Simulation summary

Q: What does PET-OMAD-S (machine-learned potential) give for NaIrS$_{2}$ in R$\bar{3}$m, rhombohedral?
A: The volume is 17.5 Å³ per atom.

Task: estimate the HSE06 result for TaMo2 in P4/mmm.
Answer: volume 16.1 Å³ per atom

Task: estimate the PBEsol result for V$_{2}$Pd in Fd$\bar{3}$m, cubic.
Answer: volume 13.3 Å³ per atom

Q: What does HISS give for RhAg4 in I4/m (+2.4% uniaxial strain along [001])?
A: The volume is 16.8 Å³ per atom.

Q: What does HSE06 give for InBF$_{4}$ in I$\bar{4}$2m, tetragonal?
A: The volume is 18.5 Å³ per atom.
As measured, InBF4 (Pnma) has a volume of 16.09 Å³/atom (diffraction).

Task: estimate the OFR2 result for PdAu$_{3}$ in I4/mmm, tetragonal.
Answer: volume 16.5 Å³ per atom

Task: estimate the HSE06 result for fluorite-type CoSi$_{2}$ (-3% uniaxial strain along [111]).
Answer: volume 12.2 Å³ per atom
When unstrained CoSi2 (Fm-3m) is measured, the volume is 12.87 Å³/atom (diffraction).

Q: What does r2SCAN give for V2Ru3In in P4/mmm?
A: The volume is 14.5 Å³ per atom.

Q: What does rMS-RPBEl give for YFe$_{2}$Ga$_{2}$C in P4/mmm, tetragonal?
A: The volume is 13.6 Å³ per atom.

Task: estimate the PBEsol result for BeZn$_{3}$Se$_{4}$ in P$\bar{4}$3m, cubic.
Answer: volume 20.8 Å³ per atom

Q: What does HSE12s give for Ta$_{2}$V$_{3}$ in Fmmm, orthorhombic?
A: The volume is 15.2 Å³ per atom.

Q: What does LDA give for Zr2Al3 in P4/m?
A: The volume is 17.7 Å³ per atom.

Q: What does HSE06 give for ZrTiVO in Immm, orthorhombic?
A: The volume is 13.8 Å³ per atom.

Task: estimate the PBEsol result for K$_{4}$Li$_{4}$TeSe$_{3}$ in Pm, monoclinic.
Answer: volume 24.4 Å³ per atom

Task: estimate the PBEsol+D3(BJ) result for AuCuIn$_{2}$Se$_{4}$ in I$\bar{4}$, tetragonal.
Answer: volume 24.8 Å³ per atom

Task: estimate the PBEsol result for MoRu$_{3}$ in P6$_{3}$/mmc, hexagonal.
Answer: volume 13.8 Å³ per atom

Q: What does PBEsol give for ordered Na$_{2.5}$Li$_{0.5}$Sb in P4/mmm, tetragonal?
A: The volume is 25.0 Å³ per atom.

Task: estimate the PBEsol result for Ti$_{3}$Cu$_{4}$Ge$_{2}$ in P$\bar{6}$2m, hexagonal.
Answer: volume 13.8 Å³ per atom

Q: What does HSE12s give for CoCuAl2 in Imm2 (remark: doubtful: it relaxed to a cell whose proportions differ from the given one's by over 8%)?
A: The volume is 12.2 Å³ per atom.

Q: What does PBEsol give for B3 BeTe (-1.2% biaxial strain in the (110) plane)?
A: The volume is 21.6 Å³ per atom.

Q: What does Stillinger-Weber (force field) give for Hg$_{3}$Zn$_{3}$Se$_{4}$Te$_{2}$ in Cm, monoclinic (at 0.5 GPa)?
A: The volume is 27.0 Å³ per atom.

Q: What does PET-OMAD-S (machine-learned potential) give for Tl$_{6}$MoO$_{12}$ in R$\bar{3}$, rhombohedral?
A: The volume is 13.6 Å³ per atom.

Q: What does r2SCAN give for LaTaNbCu$_{2}$ in I$\bar{4}$m2, tetragonal?
A: The volume is 19.6 Å³ per atom.

Q: What does PBEsol give for Ba4SbTe2Cl in I4/mmm?
A: The volume is 40.4 Å³ per atom.

Task: estimate the HSE06 result for MnRhPtAl in F$\bar{4}$3m, cubic.
Answer: volume 14.2 Å³ per atom

Q: What does rVV10 give for LuScCF$_{2}$ in C2/m, monoclinic?
A: The volume is 14.1 Å³ per atom.

Task: estimate the PBEsol result for Nb$_{4}$CuAg in P4mm, tetragonal.
Answer: volume 16.5 Å³ per atom

Q: What does AM05 give for MgCd4SeTe4 in Imm2?
A: The volume is 32.8 Å³ per atom.

Q: What does r2SCAN give for ScHfTi$_{2}$C$_{4}$ in P2/m, monoclinic?
A: The volume is 11.3 Å³ per atom.

Q: What does PBEsol give for Ti2TaSn in Fm-3m?
A: The volume is 17.3 Å³ per atom.

Task: estimate the LDA result for PdZn$_{2}$ in Fm$\bar{3}$m, cubic.
Answer: volume 16.1 Å³ per atom

Task: estimate the HSE06 result for TiNbGeC in P6$_{3}$mc, hexagonal.
Answer: volume 13.6 Å³ per atom